DFT results

Crystal & Space group & System & Method & Remark & Result & measured \\
\hline
Mo1 S2 Se2 W1 & Pm & - & LDA (VWN) & - & harmonic mean of the directional hole effective masses 0.816 m₀ & - \\
As3 Ga2 In1 & Imm2 & (100) surface plane, film thickness 6.1 Å & LDA & - & ionization potential (IP) 5.16 eV & - \\
Cs2CdF4 & I4/mmm & (001) surface, 7.4 Å film & MACE-MPA-0+D3(BJ) (machine-learned potential) & - & surface energy γ 0.28 J m⁻² & - \\
Li3Ag2F5 & Immm & - & PBE & doubtful & harmonic mean of the directional hole effective masses 4.849 m₀ & - \\
Ge2 N2 O1 & Cmc21 & - & PBE+D3(BJ) & - & calculated electronic band gap 2.59 eV & - \\
In1 Mn1 O3 & P63/mmc & - & PBE & not the ground state & density of states within about 0.4 eV of the Fermi energy 0.165 states/eV per atom; spin polarization P close to the Fermi level 0.70 %; highest spin magnetic moment among all atomic sites 3.420 μB & In1 Mn1 O3 (P63cm): ordered moment = 3.25 μB (for Mn, at 1.5 K, by neutron diffraction, on a powder) \\
MnP-type PdSi & Pnma & (001) surface, 12.2 Å film & PBE & doubtful: it includes the strain energy of another functional's geometry & surface energy γ 1.54 J m⁻² & - \\
Al1 Ga1 N2 & P3m1 & neutral vacant N site (site 6 of 6), 48 atoms/cell & r²SCAN & - & calculated largest gap near EF 2.155 eV; calculated HOMO-LUMO gap 0.000 eV & - \\
luzonite AlGa3As4 & P-43m & - & PBE & - & crystal density 4.702 g/cm³; mean nearest-neighbor separation 2.483 Å; lattice parameter along the a axis 5.741 Å; mean Al–neighbor distance (4 nearest neighbors) 2.479 Å; mean Ga–neighbor distance (4 nearest neighbors) 2.488 Å & - \\
O3 Pd1 Sr2 & Immm & (001) surface plane, film thickness 12.7 Å & PBE & - & conduction band minimum below the vacuum level 2.50 eV & - \\
P2 Te4 Ti3 Zr1 & - & neutral vacant P site (next to 4 Ti and 2 Zr) in a sheet, 20 atoms/cell & PBEsol & - & workfunction 4.92 eV & - \\
Mg4 S1 Se3 & Pm & S-site Sb, site fraction 1/4 & vdW-DF-C09 & doubtful: it includes the strain energy of another functional's geometry & substitution energy E_sub 4.17 eV & - \\
I4 S1 Sb4 Se3 & Pm & - & PBE+D3(BJ) & - & mean atomic volume 30.3 Å³ per atom & - \\
FeCo2Pt3 & C2/m & - & EAM (force field) & - & bulk modulus B 228 GPa & - \\
rock-salt titanium nitride & - & (001) surface plane, film thickness 8.3 Å & LDA & - & workfunction 3.08 eV & TiN (Fm-3m): work function = 4.7 eV \\
C2 Ta1 Ti1 & P4/mmm & neutral vacant Ta site, 32 atoms/cell & PBE & - & average outward displacement of the defect's nearest neighbors 0.043 Å; maximum host-atom displacement 0.060 Å & - \\